DFT results

BaTb2PdO5 (space group #62) / r2SCAN / density: 8.17 g/cm³ / energy above competing phases: 23 meV/atom
GaV2O4F (space group #12) / r²SCAN+U (remark: the magnetic order is undecided) / net magnetic moment: 0.5 μB per atom
Hg2Sn (space group #164) / r²SCAN+rVV10, from the Fermi surface / mean plasma frequency: 7.76 eV
MnTi2O6 (space group #136), element: Mn / PBEsol+U+V (U and V by linear response) / largest moment of an atom by PBEsol+U+V: 2.77 μB
Na3Ga2V3O12 (space group C2/c) / r²SCAN+U / density: 3.82 g/cm³ / energy above competing phases: 3 meV/atom
Ti2PoO6 (space group #60), gap: own, wavelength: 589, thickness: 500 / r²SCAN with independent particles and r²SCANh's gap / spread of the onset of absorption between polarisations: 0.06 eV / absorption coefficient at 589 nm: 0.00 per μm / limiting solar efficiency of a film 500 nm thick: 0.2 % / electronic permittivity by independent particles: 6.40 / Abbe number: 15.0
MgInGaSnN4(210) surface (space group #7) / r2SCAN / surface energy: 1.7 J/m²
RaLa4Ti4O15 (space group #165) / r2SCAN / formation energy: -3.6 eV per atom
Sr2NbWO5N (space group Pmmm) / a learned potential, on a structure that the potential relaxed and DFT didn't / volume by a learned potential, on a structure that it relaxed and DFT didn't: 12.68 Å³ per atom / formation energy by a learned potential, on a structure that it relaxed and DFT didn't: -2.603 eV per atom / energy above rivals by a learned potential, on a structure that it relaxed and DFT didn't: 71 meV per atom
Rb4Pd (space group #164) / r2SCAN / formation energy: 0.1 eV per atom
SrGaP (space group Pnma) / HSE06 / calculated least direct gap: 0.94 eV
magnesium boron nitride (space group #194) / r²SCAN+rVV10 / volume: 12 Å³ per atom [observed: volume = 12.46 Å³/atom (diffraction)]
sodium azide (space group #58) / r2SCAN / volume: 14 Å³ per atom
ZnAl2SnAs4 (space group #82) / HSE06+D3 / calculated band gap: 1.6 eV
YSi3O (space group #164) / HSE06 / calculated least direct gap: 1.64 eV
tribarium silicate (space group #140), temperature: 300 / Boltzmann equation in PET-MAD, on a structure that the potential relaxed and DFT didn't / mean lattice thermal conductivity at 300 K by the Boltzmann equation in a learned potential: 1.92 W/(m K) / lattice thermal conductivity in its best direction at 300 K by the Boltzmann equation in a learned potential: 2.03 W/(m K) / lattice thermal conductivity in its worst direction at 300 K by the Boltzmann equation in a learned potential: 1.71 W/(m K) / ratio of the best direction's lattice thermal conductivity to the worst's at 300 K by the Boltzmann equation in a learned potential: 1.18 / mean lattice thermal conductivity with one isotope of each element at 300 K by the Boltzmann equation in a learned potential: 1.93 W/(m K) / mean width of the phonons, as a share of their frequency, at 300 K by the Boltzmann equation in a learned potential: 4.56 %